Within r2SCAN, from the optical spectrum, Rb3BrF in P3m1, No. 156 is found to have a Drude plasma energy ħω_p of 2.02 eV.

Within r2SCAN, of the electrons alone, at long wavelengths, Cs2Pd3Se4 in Fmmm, No. 69 is found to have a Δn of 0.508 and a refractive index (RI) of 2.612.

Within r²SCAN, Sc2ZrSb2Te in P63/mmc, No. 194 is found to have a formation enthalpy of -1.09 eV per atom.

La2GeI2 in R-3m, No. 166 was studied in r2SCAN with spin-orbit coupling, where its band gap calculated with r2SCAN including spin-orbit coupling equals 0.49 eV and its r2SCAN topological gap equals 0.00 eV.

Within r²SCAN, Bi2GeTeSe3 in R3m, No. 160 is found to have an electronic dielectric constant of 21.70.

La4Rh3 in I-43d, No. 220 was studied in r²SCAN, where its formation enthalpy equals -0.74 eV per atom.

LaSBr in P4/nmm, No. 129 was studied in GGA-PBE, where its D_calc equals 4.78 g/cc, its decomposition energy (negative if stable) equals 59 meV atom⁻¹ and its E_coh equals 4.99 eV per atom. Experiment gives LaSBr (CeSI type, orthorhombic, Pbca) a density of 4.72 g/cm³ (X-ray density).

rutile-type SiO2 was studied in r²SCAN, where its mh* along the heaviest direction equals 1.83 m0, its smallest vertical energy distance from the hole band to the next band near the VB edge equals 0.88 eV and its minimum energy separation to the next conduction band for states near the CBM equals 1.11 eV.

Within r2SCAN+D4, LaScSe3 in Cmcm, No. 63 is found to have a formation enthalpy of -2.19 eV per atom.

Sn2TeI2 in R-3m, No. 166 was studied in HSE, where its theoretical band gap equals 1.28 eV.

LiMgH3 in Pna21 was studied in r²SCAN, where its maximum thickness-extensional electromechanical coupling k_t² equals 1.2 %, its piezoelectric charge coefficient d33 along the direction of its maximum equals 4.3 pC/N, its maximum longitudinal piezoelectric constant e33 equals 0.40 C m⁻², its largest transverse piezoelectric stress coefficient e31,f of a film clamped in plane equals 0.35 C m⁻², its piezoelectric voltage coefficient g33 along the direction of its maximum equals 28.0 mV m/N and its highest thin-film figure of merit for energy harvesting (e31,f²/ε) equals 0.9 GPa.

Sc6Ir7Al16 in Fm-3m, No. 225 was studied in r²SCAN (remark: the magnetic order is undecided), where its maximum on-site magnetic moment equals 0.07 μB, its μ_0M_s equals 0.02 T, its absolute spin polarisation at the Fermi level equals 37 % and its energy of the lowest non-ferromagnetic order relative to the ferromagnetic state equals 2 meV per magnetic atom.

Within r²SCAN, SrAgSn in P63/mmc, No. 194 is found to have a maximum on-site magnetic moment of 0.12 μB, a μ_0M_s of 0.07 T and an absolute spin polarisation at the Fermi level of 25 %.

Within r2SCAN+rVV10, CsNbSe2S in Cmc21, No. 36 is found to have an average volume per atom of 29.6 Å^3/atom.

Ba2AsI in R-3m was studied in G0W0 with spin-orbit coupling, where its theoretical band gap equals 2.25 eV.

Within r2SCAN+rVV10, BaHgS2 in Pmc21, No. 26 is found to have an average volume per atom of 27.8 Å^3/atom. Measurements on it find a volume of 27.86 Å³/atom (296 K, diffraction).

Within r²SCAN, SrMgIn8 in P4/m, No. 83 is found to have a magnetic moment of 0.00 Bohr magnetons per atom.

Within a learned potential, Reuss's bound at 300 K, on a structure that the potential relaxed and DFT didn't, Ho2Yb7O10 in Cmcm, No. 63 is found to have a Reuss bulk modulus at room temperature from a machine-learning interatomic potential of 108.4 GPa.

Within HSE, K2TiSi3O9 in P63/m is found to have a magnetic moment of 0.00 Bohr magnetons per atom.

Within r2SCAN+rVV10, Ca3SnF4 in P4/mmm, No. 123 is found to have an average volume per atom of 17.4 Å^3/atom.

beta-TeO2 in Pbca, No. 61 was studied in HSE, where its theoretical min. direct gap equals 3.42 eV. In experiments on it, the optical gap is 3.7 eV (optical absorption).

KNaLi12S7 in P-6, No. 174 was studied in r2SCAN+rVV10, where its formation enthalpy equals -1.46 eV per atom.

TlCaCl3 in Pnma, No. 62 was studied in r2SCAN, of the electrons alone, at long wavelengths, where its Δn equals 0.004 and its refractive index (RI) equals 1.809.

Within r²SCAN, FeNiBeSi2 in P3m1, No. 156 is found to have a formation enthalpy of -0.31 eV per atom.

LiAsP2O7 in P21, No. 4 was studied in at 0 K, PBEsol, where its largest component of the clamped Pockels tensor equals 13.14 pm/V, its maximum clamped electro-optic figure of merit n³r equals 67.7 pm/V and its maximum clamped n³r/ε (ε along the applied field) equals 7.90 pm/V.

Within r2SCAN+rVV10, spinel CdIn2Se4 is found to have an electron density-of-states effective mass of 0.08 m0, a m*e along the lightest axis of 0.08 m0, an electron effective mass in the heaviest direction of 0.08 m0, an energy of the next band above the CBM at the same k-point, relative to the CBM of 0.85 eV, a DOS effective mass md* for holes of 6.86 m0 and a mh* along the lightest direction of 1.07 m0. In the lab, CdIn2Se4 (phase not stated) shows an electron mass of 0.15 m_e (approximate, thermoelectric power).

AlB2-type ScZn2 was studied in r²SCAN, where its D_calc equals 5.69 g/cc, its decomposition energy (negative if stable) equals -32 meV atom⁻¹, its E_coh equals 2.73 eV per atom and its total DOS at the Fermi energy equals 0.55 per eV per atom.

Cs2TlBiF6 in I4/m was studied in the Bethe-Salpeter equation (on r2SCAN's bands), where its Bethe-Salpeter binding energy Eb of the first singlet exciton equals 0.664 eV, its energy of the first bright exciton relative to the lowest singlet exciton equals 0.000 meV, its total oscillator strength per unit volume of the lowest-energy bright exciton equals 1.93 per nm³, its lowest bright exciton oscillator strength for optimally polarised light equals 5.8 per nm³ and its exciton singlet–triplet splitting equals 528.6 meV.

GaBr3Cl6 in R-3, No. 148 was studied in rev-vdW-DF2, where its magnetic moment equals 0.00 Bohr magnetons per atom.

Li5Pt3Sb3 in P63/mmc, No. 194 was studied in r²SCAN, where its solar absorptance αs (flat surface) equals 46 %, its Q_LSP (−ε′/ε″) at 633 nm equals 0.38, its optical reflectivity at a wavelength of 633 nm equals 52 %, its visible light transmittance of a film 10 nm thick equals 47 %, its reflectivity difference ΔR between polarisations at λ = 633 nm equals 32 points and its second-highest principal plasma energy divided by the highest equals 1.

Within HSE, Mg5GeSb2 in R-3m, No. 166 is found to have a theoretical band gap of 0.56 eV.

Na4IrGe in I422 was studied in r²SCAN, where its phonon contribution to the resistivity at room temperature along the best-conducting axis equals 3.50 μΩ-cm, its maximum-to-minimum directional resistivity ratio equals 5.25, its r2SCAN electron-phonon resistivity at 77 K in the Ziman approximation equals 1.37 μΩ-cm, its r2SCAN phonon-limited TCR at room temperature equals 0.356 % per K, its Drude relaxation time at room temperature (r2SCAN) equals 52.4 fs and its plasma energy ħω_p (r2SCAN) equals 3.50 eV.